Simulation summary

Task: estimate the DFT (r2SCAN) result for TaNbN2 (P-6) (+2% uniaxial strain along [0001]).
Answer: calculated band gap 0.00 eV

Q: What does RPBE give for a 2D form of VSnSe$_{3}$S (ε$_{biax}$ = -1.6% in plane)?
A: The DOS within ~0.2 eV of E$_{F}$ is 0.461 states/eV per atom, the spin polarization around the Fermi energy is 59.74 % and the maximum spin magnetic moment on a single atom is 1.026 μ_B.

Q: What does DFT (r2SCAN) give for BST50 (Amm2) ((001) biaxial strain, ε = +3%)?
A: The volume per atom is 13.0 Å^3/atom.

Task: estimate the r²SCANh result for Y2ScInN4 (Pmmm).
Answer: calculated band gap 1.70 eV

Q: What does HSE06+D3(BJ)-ATM give for YGa2Al3N6 (Cm)?
A: The calculated minimum direct energy gap is 3.927 eV.

Task: estimate the DFT-PBEsol result for Mg$_{2}$RuRhNi$_{4}$C$_{2}$ (I4/mmm).
Answer: electronic density of states at the Fermi level N(E$_{F}$) 0.596 states/eV per atom

Q: What does DFT-PBEsol give for full-Heusler Co$_{2}$ZrGa (Fm$\bar{3}$m)?
A: The DOS within ~0.2 eV of E$_{F}$ is 0.476 states/eV per atom, the ⟨v$_{F}$⟩ is 2.962 10⁵ m/s, the spin polarization around the Fermi energy is 60.95 %, the isotropic shear modulus μ (Hill approximation) is 76.93 GPa, the Young's modulus (Voigt–Reuss–Hill average) is 202.5 GPa and the C11 is 263.2 GPa.

Task: estimate the DFT-PBEsol result for Hf$_{6}$AlSiC$_{4}$ (P$\bar{6}$m2) (using the W$_{6}$AlSiC$_{4}$ cell parameters).
Answer: DOS within ~0.4 eV of E$_{F}$ 0.264 states/eV per atom

Q: What does DFT (LDA) give for WMoSe$_{2}$Te$_{2}$ (P3m1) (under 1.5 GPa pressure)?
A: The volume per atom is 20.8 Å^3/atom.

Task: estimate the PET-OMat-S (machine-learned potential) result for a 2D form of tantalum disulfide.
Answer: Γ-point frequency of the computational cell's topmost phonon branch 364.7 cm⁻¹

Q: What does DFT-PBEsol give for SnSi$_{2}$Ge$_{3}$ (P3m1) ((0001) biaxial strain, ε = +2%)?
A: The volume per atom is 24.3 Å^3/atom.

Task: estimate the DFT (r2SCAN) result for MnPdGe (P$\bar{6}$2m) (spin polarization neglected).
Answer: volume per atom 14.0 Å^3/atom
As measured, MnPdGe (P-62m) has a volume of 15.17 Å³/atom (diffraction).